Computed values

LiLa<sub>2</sub>AuO<sub>2</sub>Te<sub>2</sub> [P-4m2, tetragonal] was studied in N12, where its computed widest gap in the density of states around E<sub>F</sub> equals 1.197 eV and its computed energy separation between the highest filled and lowest empty states equals 1.197 eV.

Within HSE06 hybrid DFT, ordered Mg<sub>0.375</sub>Cd<sub>0.125</sub>Zn<sub>0.5</sub>O [P3m1, trigonal] is found to have a computed widest gap in the density of states around E<sub>F</sub> of 2.145 eV and a computed energy separation between the highest filled and lowest empty states of 2.145 eV.

Neutral Se on the S site (site 1 of 5) in ordered Hg<sub>0.25</sub>Zn<sub>0.75</sub>S<sub>0.625</sub>Se<sub>0.375</sub> [R3m, rhombohedral] (periodic cell with 48 atoms) was studied in r2SCAN meta-GGA, where its computed widest gap in the density of states around E<sub>F</sub> equals 0.410 eV and its computed energy separation between the highest filled and lowest empty states equals 0.410 eV.

Sr<sub>2</sub>SnO<sub>4</sub> [Pbam, orthorhombic] was studied in evGW0@PBEsol, where its computed widest gap in the density of states around E<sub>F</sub> equals 4.258 eV and its computed energy separation between the highest filled and lowest empty states equals 4.258 eV. Measurements on Sr2SnO4 (Cmce) find an optical gap of 4.6 eV (roughly, at an unstated temperature, by optical absorption).

Within HSE06 hybrid DFT, a neutral missing Ge atom (site 2 of 2) in ordered Sn<sub>0.25</sub>Ge<sub>0.75</sub>Se<sub>2</sub> [C2, monoclinic] (periodic cell with 36 atoms) is found to have a computed widest gap in the density of states around E<sub>F</sub> of 1.664 eV and a computed energy separation between the highest filled and lowest empty states of 1.664 eV.

GdCuOSe [P4/nmm] was studied in HSE06 hybrid DFT, where its computed widest gap in the density of states around E<sub>F</sub> equals 2.323 eV, its computed energy separation between the highest filled and lowest empty states equals 2.323 eV and its largest local magnetic moment (spin contribution) equals 6.932 μB.

Within HSE06 hybrid DFT, hexagonal Rb<sub>2</sub>GeF<sub>6</sub> [P6<sub>3</sub>mc, hexagonal] is found to have a computed widest gap in the density of states around E<sub>F</sub> of 8.724 eV and a computed energy separation between the highest filled and lowest empty states of 8.724 eV.

Within DD-PBE0, a neutral missing N atom in Cs<sub>2</sub>MgFeC<sub>6</sub>N<sub>6</sub> [Fm-3m, cubic] (periodic cell with 32 atoms) (remark: doubtful) is found to have a computed widest gap in the density of states around E<sub>F</sub> of 3.730 eV.

Neutral Sn on the Pb site (site 4 of 4) in ordered Pb<sub>4</sub>SnS<sub>2.5</sub>Se<sub>2.5</sub> [P-1, triclinic] (periodic cell with 40 atoms) was studied in HSE06 hybrid DFT, where its computed widest gap in the density of states around E<sub>F</sub> equals 0.302 eV and its computed energy separation between the highest filled and lowest empty states equals 0.302 eV.

A Mo atom occupying a Pd lattice site (site 3 of 3) in vysotskite (PdS) (on 1 of 16 sublattice sites) was studied in HSE06 hybrid DFT, where its computed widest gap in the density of states around E<sub>F</sub> equals 0.266 eV, its computed energy separation between the highest filled and lowest empty states equals 0.266 eV, its total spin magnetic moment of the cell equals 4 μB and its largest local magnetic moment (spin contribution) equals 2.651 μB. Experimentally, undoped PdS (P42/m) has a band gap of 1.6 eV.

Within HSE06 hybrid DFT, Pb<sub>4</sub>SnSeTe<sub>4</sub> [R-3m, rhombohedral] is found to have a computed widest gap in the density of states around E<sub>F</sub> of 0.807 eV and a computed energy separation between the highest filled and lowest empty states of 0.807 eV.

Within revPBE0, a Si atom occupying a N lattice site (next to 4 In and 2 Sc) in YSc<sub>2</sub>In<sub>3</sub>N<sub>6</sub> [Pmmm, orthorhombic] (on 1 of 24 sublattice sites) (remark: doubtful) is found to have a computed widest gap in the density of states around E<sub>F</sub> of 0.969 eV and a computed energy separation between the highest filled and lowest empty states of 0.969 eV.

An O atom occupying a S lattice site (4-fold site) in SnZnS<sub>2</sub> [P6<sub>3</sub>mc, hexagonal] (x_O = 25%) was studied in DD-r2SCANH, where its computed widest gap in the density of states around E<sub>F</sub> equals 1.582 eV and its computed energy separation between the highest filled and lowest empty states equals 1.582 eV.

A Zr atom occupying a Ta lattice site (site 2 of 2) in Ta<sub>2</sub>WMoO<sub>11</sub> [R3m, rhombohedral] (on 1 of 4 sublattice sites) was studied in r2SCAN+rVV10, where its computed widest gap in the density of states around E<sub>F</sub> equals 2.999 eV and its computed energy separation between the highest filled and lowest empty states equals 0.000 eV.

Within r2SCAN meta-GGA, a Br atom occupying a Se lattice site in CuAl<sub>2</sub>AsSe<sub>2</sub> [I-4m2, tetragonal] (on 1 of 10 sublattice sites) is found to have a computed widest gap in the density of states around E<sub>F</sub> of 1.119 eV and a computed energy separation between the highest filled and lowest empty states of 0.000 eV.

Within DFT (PBEsol), a Fe atom occupying a Sn lattice site in CaSnO<sub>3</sub> [R-3, rhombohedral] (on 1 of 8 sublattice sites) is found to have a computed widest gap in the density of states around E<sub>F</sub> of 1.619 eV and a computed energy separation between the highest filled and lowest empty states of 0.000 eV. Experiment gives undoped CaSnO3 (R-3) a band gap of 4.4 eV (powder, optical absorption).